Computed values

Within DFT (PBEsol), tetragonal Ti5Ir4Al intermetallic (P4/mmm, #123) is found to have a volume of 14.9 Å³/atom.

monoclinic indium sesquioxide (In2O3) (C2/m, #12) was studied in DFT (PBEsol), where its volume equals 12.2 Å³/atom. Experiment gives In2O3 (R-3c) a volume of 12.61 Å³/atom (diffraction).

Within PBEsol+D3, CdIn2SnO6 (R-3) (remark: doubtful) is found to have a hole mass (harmonic mean over directions) of 1.780 m_e.

cubic LiScC (lithium scandium carbide) (F-43m, #216) was studied in QSGW, where its calculated smallest direct gap equals 2.051 eV.

cubic TiPdAuIn intermetallic (F-43m, #216) was studied in r²SCAN+D3(BJ)-ATM+SOC, where its density of states within about 0.2 eV of the Fermi level equals 0.563 states/eV per atom and its mean Fermi velocity equals 4.333 10⁵ m/s.

tetragonal Rb3AuBr2 (rubidium gold bromide) (I4/mmm, #139) was studied in DFT (PBEsol), where its hole mass (harmonic mean over directions) equals 1.152 m_e, its shear modulus (Hill average) equals 6.25 GPa, its Young's modulus (Hill average) equals 16.15 GPa, its elastic constant C11 equals 20.91 GPa and its elastic constant C12 equals 14.36 GPa.

orthorhombic InAgSeS (I212121, #24) was studied in DFT-LDA (remark: doubtful: it includes the strain energy of another functional's geometry), where its energy of formation equals -0.40 eV/atom.

tetragonal ScLiK2I2Br4 (I4/m, #87) was studied in r2SCAN meta-GGA, where its lowest optical phonon at the zone centre (negative if imaginary) equals 14.37 cm⁻¹, its mean electronic relative permittivity equals 3.467, its long-wavelength refractive index (mean over directions) equals 1.862 and its birefringence (extraordinary less ordinary index) equals 0.049.

Within r2SCAN meta-GGA, In2Ga2PAs3 (R3m) (at 1 GPa) is found to have a lowest optical phonon at the zone centre (negative if imaginary) of 39.49 cm⁻¹.

T′-phase lanthanum copper oxide (+1% biaxial strain in the (110) plane) was studied in HSE06 hybrid DFT, where its lowest optical phonon at the zone centre (negative if imaginary) equals 114.6 cm⁻¹.

TiAuZnGa (Pmmm) was studied in HSE06 hybrid DFT, where its transverse speed of sound in a polycrystal equals 2.349 km/s and its elastic Debye temperature equals 311.9 K.

Within HSE06 hybrid DFT, cubic PtIn4 intermetallic (Pm-3m, #221) (on the lattice of CoIn4) is found to have a density of states within about 0.2 eV of the Fermi level of 0.341 states/eV per atom.

orthorhombic Li2GeSSe2 (Cmc21, #36) was studied in r2SCAN meta-GGA, where its volume equals 22.7 Å³/atom.

rhombohedral yttrium orthoscandate (YScO3) (R3c, #161) was studied in r2SCAN meta-GGA, where its volume equals 12.8 Å³/atom.

trigonal ordered Mg0.25Zn0.75Se0.5Te0.5 (P3m1, #156) was studied in r2SCAN meta-GGA, where its hole mass (harmonic mean over directions) equals 0.349 m_e.

Within DFT (PBEsol), La6Zr3O2 (I4/mmm) (remark: without LO-TO splitting) is found to have a top optical phonon of 348 cm-1.